First-principles data

AlBi2FeO6 (C2/m) by PBEsol => average volume per atom 11.0 Å^3/atom
hcp Ru (P63/mmc), -3% biaxial strain in the (10-10) plane by EAM (force field) => E(ε) − E(0) 68.42 meV atom⁻¹, half-trace of the in-plane stress tensor (compression negative) -28.77 GPa
SnSi4Ge5 (Imm2) by SevenNet-0 (machine-learned potential) => lowest q = 0 optical phonon frequency ν_opt (minus sign if imaginary) 48.22 cm-1
SnSiO4 (C2) by PBE (remark: doubtful) => conventional-cell β 90.66 °
Ag5In4Sn (Cm), biaxial ε_∥ = +2%, (010) plane by PBEsol+D3 => mean density of states in a window of roughly ±0.2 eV centred on E_F 0.335 states/eV per atom
InAl2GaO6 (R3), +3% biaxial strain in the (0001) plane by PBE => electron effective mass m* 0.27 m_e
HfZrSn2S8 (C2/m), +1% uniaxial strain along [010] by MACE-MPA-0+D3(BJ) (machine-learned potential) => E(ε) − E(0) 0.548 meV atom⁻¹, uniaxial normal stress (compression negative) 0.758 GPa
LaB6 (Pm-3m), [001] axis strained uniaxially by +1.5% by PET-OMat-S (machine-learned potential) => E(ε) − E(0) 3.062 meV atom⁻¹, uniaxial normal stress (compression negative) 6.428 GPa
Mn6IrNiN2 (Fm-3m) by SevenNet-l3i5 (machine-learned potential) => average volume per atom 11.6 Å^3/atom
Cd4Zn4STe7 (Cm) by Stillinger-Weber (force field) => G_H 22.78 GPa, VRH Young's modulus 59.90 GPa
GeSi7 (R3m) by PBE => hole conductivity effective mass (directional harmonic mean) 0.205 m_e
WMoO6, sheet, +1.5% biaxial strain in its plane by revTPSS (remark: doubtful) => electron affinity χ 6.76 eV
SnGe7Si4 (P3m1), biaxial ε_∥ = +1%, (0001) plane by PBEsol => lattice parameter a 4.033 Å, lattice constant c 19.72 Å, crystallographic density D_x 4.419 g/cm3, mean distance to the closest neighbouring atom 2.444 Å, shortest center-to-vertex distance in the Ge coordination polyhedron 2.407 Å, maximum distance from Ge to its first-shell neighbors 2.479 Å
tetragonal WO3 (P4/nmm), biaxial ε_∥ = +0.8%, (001) plane by PET-MAD-S 1.6 (machine-learned potential) => lowest q = 0 optical phonon frequency ν_opt (minus sign if imaginary) -168.6 cm-1
Sb5AsSe3Te3 (P3m1) by r²SCANh (remark: doubtful: the step to a band edge, which was taken from another method's bands, may not hold here) => calculated smallest direct gap 0.282 eV
hcp Cu (P63/mmc), +1.6% biaxial strain in the (0001) plane by PBEsol => lowest q = 0 optical phonon frequency ν_opt (minus sign if imaginary) 118.5 cm-1
InGaSe2, 2D form, in-plane strain: +1%, biaxial by PBEsol (remark: doubtful) => IP 6.00 eV
zinc-blende GaAs (F-43m), +2.25% shear strain between [110] and [001] by optB88-vdW (remark: without LO-TO splitting) => highest-frequency Γ mode without LO–TO splitting 257 cm-1; vs expt.: unstrained GaAs (F-43m): highest zone-centre phonon = 267.5 cm⁻¹ (zone-centre TO phonon)
Hf3Ti2N5 (R-3m), biaxial ε_∥ = -2.4%, (0001) plane by PBE => mean density of states in a window of roughly ±0.2 eV centred on E_F 0.391 states/eV per atom, E(ε) − E(0) 19.67 meV atom⁻¹, half-trace of the in-plane stress tensor (compression negative) -12.22 GPa
ZnTe, under 2 GPa by PBE (remark: doubtful) => static k value 11.4; vs expt.: ZnTe (zincblende, F-43m) at ambient pressure: static permittivity = 9.7 (300 K)
VNbO4 (Cmmm) by LDA (VWN) => mean density of states in a window of roughly ±0.2 eV centred on E_F 0.628 states/eV per atom, DOS spin polarization near E_F 82.69 %, maximum spin magnetic moment on a single atom 1.379 μ_B
Ti4TaW3C4 (Cm) by r²SCAN => shortest center-to-vertex distance in the C coordination polyhedron 2.072 Å, maximum distance from C to its first-shell neighbors 2.175 Å
SnSi4C5 (R3m), +6.75% [1-100]/[0001] shear strain by PBE => electron effective mass m* 0.40 m_e
InB3N2P2 (Pmm2) by r²SCAN0 => calculated band gap E_g 2.08 eV
Ni5AuZn6 (Pmmm), [100] axis strained uniaxially by -0.5% by PBEsol => maximum distance from Zn to its first-shell neighbors 2.889 Å, mean transverse strain ε_trans 0.209 %
ZnSnO3 (C2/m), +2% uniaxial strain along [010], other dimensions held by PBEsol => E(ε) − E(0) 3.897 meV atom⁻¹, uniaxial normal stress (compression negative) 5.426 GPa
Sr2SnNbO6 (P4/mmm) by PBE => c33 242.5 GPa, c44 61.56 GPa, VRH Poisson's ratio 0.228, longitudinal sound velocity v_l (polycrystalline) 6.025 km/s, polycrystalline transverse sound velocity 3.576 km/s, Θ_D (elastic) 490.4 K
AlN, +1.2% [0001]/[1-100] shear strain by r²SCAN+D3(BJ)-ATM (remark: without LO-TO splitting) => highest-frequency Γ mode without LO–TO splitting 745 cm-1; vs expt.: AlN (F-43m): highest zone-centre phonon = 646 cm⁻¹ (film, infrared spectroscopic ellipsometry)
KAg3Li4S4 (P-43m) by PBE (remark: doubtful) => static k value 22.8
Pb3ZrHf2O9 (Cmmm) by r²SCAN (remark: doubtful) => hole conductivity effective mass (directional harmonic mean) 0.541 m_e
CaAg (Cmcm), +1% biaxial (001) strain at constant perpendicular cell length by PBE => mean density of states in a window of roughly ±0.2 eV centred on E_F 0.596 states/eV per atom, mean Fermi velocity ⟨v_F⟩ 5.560 10⁵ m/s, E(ε) − E(0) 1.100 meV atom⁻¹, half-trace of the in-plane stress tensor (compression negative) 0.727 GPa
WAl5 (P6322), +1.6% uniaxial strain along [0001] by r²SCAN => mean density of states in a window of roughly ±0.4 eV centred on E_F 0.172 states/eV per atom, E(ε) − E(0) 3.451 meV atom⁻¹, uniaxial normal stress (compression negative) 4.417 GPa